Crystal	Space group	Case	Method	Remark	Cell volume per atom [A^3/atom]	measured
c-boron phosphide	-	-	DFT (r2SCAN)	-	12	volume 11.77 Å³/atom (diffraction)
TaNbC2	P-6m2	-	DFT (PBE)	-	12	-
bcc hafnium	-	-	DFT (r2SCAN)	-	22	Hf (P63/mmc): volume 22.35 Å³/atom (diffraction)
CsRb3I4	Pm-3m	-	DFT (LDA)	-	47	-
YAg2Sn	Fm-3m	-	DFT (PBEsol)	-	21	-
hexagonal diamond silicon	P63/mmc	-	PET-OMAD-S (machine-learned potential)	-	20	Si (Fd-3m): volume 20.02 Å³/atom (298 K, diffraction)
w-boron nitride	-	-	DFT (PBEsol)	-	6	BN (F-43m): volume 5.91 Å³/atom (diffraction)
white tin (tin)	-	+0.8% biaxial strain in the (001) plane	DFT (PBEsol)	-	27	unstrained Sn (I41/amd): volume 27.05 Å³/atom (diffraction)
TiMo3Al2C2	P3m1	-	SevenNet-l3i5 (machine-learned potential)	-	14	-
MgCdAg2	P4/mmm	-	DFT (PBE)	-	19	MgCdAg2 (Fm-3m): volume 18.29 Å³/atom (diffraction)
sodium chloride (NaCl)	-	-	DFT (PBEsol)	-	22	volume 22.43 Å³/atom (diffraction)
NbWC	Pmn21	-	PET-OMAD-S (machine-learned potential)	-	13	-
gallium antimonide (GaSb)	-	-	DFT (r2SCAN)	-	29	-
scheelite-type barium tungstate	I41/a	-	PET-OMAD-S (machine-learned potential)	-	17	-
wurtzite InN	P63mc	+4.5% biaxial strain in the (0001) plane	PET-MAD-S 1.6+D3(BJ) (machine-learned potential)	-	16	unstrained InN (P63mc): volume 15.39 Å³/atom (diffraction)
ferroelectric sodium nitrite	-	+1% biaxial strain in the (010) plane	MACE-MPA-0 (machine-learned potential)	-	14	unstrained NaNO2 (Imm2): volume 13.00 Å³/atom (30 K, diffraction)
fluorite-type LaH2	Fm-3m	+3% biaxial strain in the (001) plane	DFT (r2SCAN)	-	16	unstrained LaH2 (Fm-3m): volume 15.09 Å³/atom (diffraction)
fluorite-type strontium fluoride	-	-	DFT (PBEsol)	-	16	volume 15.54 Å³/atom (diffraction)
rock-salt CaS	Fm-3m	-0.8% biaxial strain in the (111) plane	DFT (r2SCAN)	-	23	unstrained CaS (Fm-3m): volume 23.03 Å³/atom (diffraction)
LiPt	P-6m2	-	BLYP	-	15	volume 13.62 Å³/atom (diffraction)
lithium cyanamide (Li2CN2)	I4/mmm	-	DFT (PBEsol)	-	12	volume 11.78 Å³/atom (diffraction)
AlB2-type ScB2	P6/mmm	-	DFT (r2SCAN)	-	10	volume 10.08 Å³/atom (diffraction)
WRe	Pm-3m	-	DFT (PBEsol)	-	15	-
NaNSiO	R3m	-	DFT (PBEsol)	-	16	-
TiWN	P3m1	-	DFT (PBE)	-	12	-
CaCd2P2	P-3m1	-	PET-OMat-S (machine-learned potential)	-	23	volume 22.28 Å³/atom (diffraction)
KO3Br	R3m	+1.2% biaxial strain in the (0001) plane	DFT (r2SCAN)	-	17	unstrained KO3Br (R3m): volume 16.95 Å³/atom (diffraction)
TiAgCuAl	P4mm	-	SevenNet-0 (machine-learned potential)	doubtful: it relaxed to a cell whose proportions differ from the given one's by over 8%	15	-
TaNbMo	I4mm	-	DFT (PBE)	-	17	-
TiTa2C3	P-3m1	-	PET-OMat-S (machine-learned potential)	-	11	-
antifluorite sodium selenide	-	-	DFT (LDA)	-	25	volume 26.31 Å³/atom (diffraction)
magnesium metagermanate ilmenite	-	-	DFT (LDA)	-	10	volume 9.67 Å³/atom (diffraction)